With HSE06 hybrid DFT, we obtain for Ti6Al6Mg11O32 (R-3m) a theoretical band gap of 4.92 eV.
With r²SCANh, we obtain for PbSb2O6-type manganese antimonate a theoretical band gap of 2.64 eV. In the lab, MnSb2O6 (P321) shows a band gap of 1.78 eV (nanostructure, photoacoustic spectroscopy).
With r2SCAN meta-GGA, we obtain for Cr16AuBi3Ag3NaO56 (I4) a theoretical band gap of 0.84 eV.
With HSE06 hybrid DFT, we obtain for Ag2O3 (Fdd2) (no spin) a theoretical band gap of 1.95 eV.
With r2SCAN meta-GGA, we obtain for AgGaSi3H2Br2Cl (P-1) a theoretical band gap of 2.38 eV.
With HSE06 hybrid DFT, we obtain for Na2Si9P2 (P-4m2) a theoretical band gap of 0.33 eV.
Calculations on Ti3TaOs5Ge (P21/m) with r2SCAN meta-GGA yield a theoretical band gap of 0.00 eV.
Calculations on SrP3 (C2/m) with HSE06 hybrid DFT yield a theoretical band gap of 0.32 eV.
With HSE06 hybrid DFT, we obtain for Sc4C3 (R-3m) a theoretical band gap of 0.23 eV.
Calculations on GaCuTeSe (Cc) with HSE06 with spin-orbit coupling yield a theoretical band gap of 1.20 eV. In the lab, GaCuTeSe (I-42d) shows a band gap of 1.4 eV (film, optical transmittance and reflectance).
With r2SCAN meta-GGA, we obtain for Nb8Ag5O24 (P1) a theoretical band gap of 0.00 eV.
Calculations on Al4Zn2Au3Pd3 (P1) with r2SCAN meta-GGA yield a theoretical band gap of 0.00 eV.
Calculations on RaB6 (Pm-3m) with HSE06 hybrid DFT yield a theoretical band gap of 0.69 eV.
With DD-RSH-CAM with spin-orbit coupling, we obtain for AgBaP (P63/mmc) a theoretical band gap of 0.77 eV.
With HSE06 hybrid DFT, we obtain for AlBeMgF7 (P21/c) a theoretical band gap of 9.39 eV.
Calculations on NbYPb2O6 (C2/c) with G0W0 with spin-orbit coupling yield a theoretical band gap of 3.65 eV.
With HSE06 hybrid DFT, we obtain for K2Mo2O7 (P-1) a theoretical band gap of 4.87 eV.
Calculations on TiSr2SiO6 (Fm-3m) with HSE06 hybrid DFT yield a theoretical band gap of 3.95 eV.
Calculations on Al7GdAg23KF48 (P1) with r2SCAN meta-GGA yield a theoretical band gap of 1.83 eV.
With HSE06 hybrid DFT, we obtain for lanthanum tantalate (LaTaO4) (Pbcm) a theoretical band gap of 4.20 eV.
With r2SCAN meta-GGA, we obtain for SnZr2ScN2 (P63/mmc) a theoretical band gap of 0.00 eV.
Calculations on Pd14MnLiS16 (Cm) with HSE06 hybrid DFT yield a theoretical band gap of 0.19 eV.
With an optimally tuned hybrid with spin-orbit coupling, we obtain for BaPdS2 (I41/amd) a theoretical band gap of 2.06 eV.
Calculations on Ta5AuBiAg5Cs12Te20Se4 (F222) with r²SCAN+rVV10 yield a theoretical band gap of 0.47 eV.
Calculations on Pd3CaS4 (Pm-3n) with HSE06 hybrid DFT yield a theoretical band gap of 0.00 eV.
Calculations on MgB12H12 (R3) with HSE06 hybrid DFT yield a theoretical band gap of 6.19 eV.
With HSE06 hybrid DFT, we obtain for orthorhombic barium fluoride (Pnma) a theoretical band gap of 9.11 eV. Experimentally, BaF2 (fluorite, Fm-3m) has a band gap of 10.59 eV (low temperature).
Calculations on Zn8Sb15IF64 (Cm) with HSE06 hybrid DFT yield a theoretical band gap of 3.95 eV.
With HSE06 hybrid DFT, we obtain for Ga15RhON15 (Cm) a theoretical band gap of 1.95 eV.
Calculations on CuY2LiSe4 (P21/c) with an optimally tuned hybrid with spin-orbit coupling yield a theoretical band gap of 3.10 eV.
With HSE06 hybrid DFT, we obtain for Na2ThCl6 (P42/mnm) a theoretical band gap of 6.17 eV.
Calculations on ZrSc10Bi12SrO36 (P1) with r²SCANh yield a theoretical band gap of 3.47 eV.